Within r2SCAN meta-GGA, In4AlPAs4 [R3m] (remark: without LO-TO splitting) is found to have a highest phonon wavenumber at q = 0 (without LO–TO splitting) of 362 cm⁻¹. Within r2SCAN meta-GGA, MnGa [P213] is found to have a volume of 14 Å³ per atom. Within SOGGA11, Zn2SiO4 [I-42d] is found to have a volume of 12 Å³ per atom. As measured, Zn2SiO4 (R-3) has a volume of 12.42 Å³/atom (diffraction). Cu2TlAlOSe3 [P1] was studied in r2SCAN meta-GGA, where its frequency of the lowest Γ-point optical mode (negative values denote imaginary frequencies) equals 47.51 cm⁻¹. Within LC-ωPBE, rhombohedral KNO3 (potassium nitrate) [R3m] is found to have a calculated minimum direct band gap of 10.84 eV. Within HSE06 hybrid DFT, tetragonal SnSi5 [I-4m2] is found to have a calculated minimum direct band gap of 0.839 eV and an orientationally averaged effective hole mass (harmonic average) of 0.194 m_e. Within DFT (PBEsol), Co2WAl [P4/mmm] is found to have a volume of 12 Å³ per atom. Within rigid-ion Morse (force field), tetragonal Zn2GeO4 (zinc germanate) [I-42m] (remark: doubtful: it relaxed to a cell whose proportions differ from the given one's by over 8%) is found to have a volume of 13 Å³ per atom. In experiments on Zn2GeO4 (R-3), the volume is 13.41 Å³/atom (diffraction). cubic AlVO4 (aluminum vanadate) [F-43m] was studied in BLYP, where its modulus of rigidity (Hill average) equals 22.46 GPa, its E_Hill equals 62.31 GPa, its single-crystal elastic constant C11 equals 111.2 GPa, its single-crystal elastic constant C12 equals 82.75 GPa and its single-crystal elastic constant C44 equals 30.48 GPa. Within DFT-LDA, cubic Pt3Rh [Pm-3m] is found to have a formation enthalpy of 0.0 eV atom⁻¹. Within r2SCAN meta-GGA, monoclinic Mg2Zn2CdS2Te3 [Cm] is found to have an orientationally averaged effective hole mass (harmonic average) of 0.474 m_e, a Γ-point frequency of the computational cell's topmost phonon branch of 345.0 cm⁻¹ and an excess enthalpy over a mechanical mixture of Imm2 Mg2Cd3S2Te3 and Imm2 Mg2Zn3S2Te3 of -1.003 meV/atom. tetragonal BaLaCuO4 [I4mm] was studied in DFT-LDA, where its electronic DOS in a window of about ±0.2 eV centered on the Fermi energy equals 0.280 states/eV per atom. monoclinic LiAg2NbSeS3 [Cm] was studied in DFT (PBEsol), where its average electron effective mass equals 1.21 m_e. rhombohedral ScMgAlO4 [R3m] was studied in DFT (PBEsol) (remark: doubtful: two programs disagree under PBEsol), where its Tr(κL)/3 at room temperature equals 19.56 W/mK, its c-axis phonon thermal conductivity κph at room temperature equals 14.50 W/mK and its directionally averaged lattice thermal conductivity at room temperature without isotope scattering equals 19.66 W/mK. Experiment gives ScMgAlO4 (R-3m) a thermal conductivity of 4.2 W/(m K) (295 K, laser flash). trigonal NbMo2RuN4 [P3m1] was studied in PET-MAD-S 1.6 (machine-learned potential), where its volume equals 10 Å³ per atom. Within DFT (PBEsol), tetragonal Y8Si5C [I-4] is found to have a frequency of the lowest Γ-point optical mode (negative values denote imaginary frequencies) of -37.31 cm⁻¹. tetragonal Ti2N2S [I4/mmm] was studied in PET-OMAD-S (machine-learned potential), where its formation enthalpy equals -1.4 eV atom⁻¹. monoclinic K2CaSnS4 [P2/m] was studied in GW (G0W0 from HSE06), where its calculated minimum direct band gap equals 2.250 eV. tetragonal Ba2ZrTiN4 [P4mm] was studied in LAK, where its orientationally averaged effective hole mass (harmonic average) equals 0.616 m_e. Within SevenNet-0 (machine-learned potential), LaMnSi2 [Cmcm] is found to have a volume of 19 Å³ per atom. Measurements on LaMnSi2 (Cmcm) find a volume of 18.86 Å³/atom (293 K, diffraction). Ca2CdZnO4 [I-42m] was studied in DFT (PBEsol), where its volume equals 15 Å³ per atom. orthorhombic ordered Zr0.5Ti2.5Te2 [Cmmm] was studied in BEEF-vdW, where its calculated band gap Eg equals 0.0 eV. hexagonal VNbC2 [P-6m2] (fixed TaNbC2 cell) was studied in rMS-RPBEl, where its electronic DOS in a window of about ±0.2 eV centered on the Fermi energy equals 0.651 states/eV per atom and its average Fermi velocity equals 4.015 10⁵ m/s. HfAuCd2 [F-43m] was studied in SevenNet-l3i5 (machine-learned potential), where its formation enthalpy equals -0.2 eV atom⁻¹.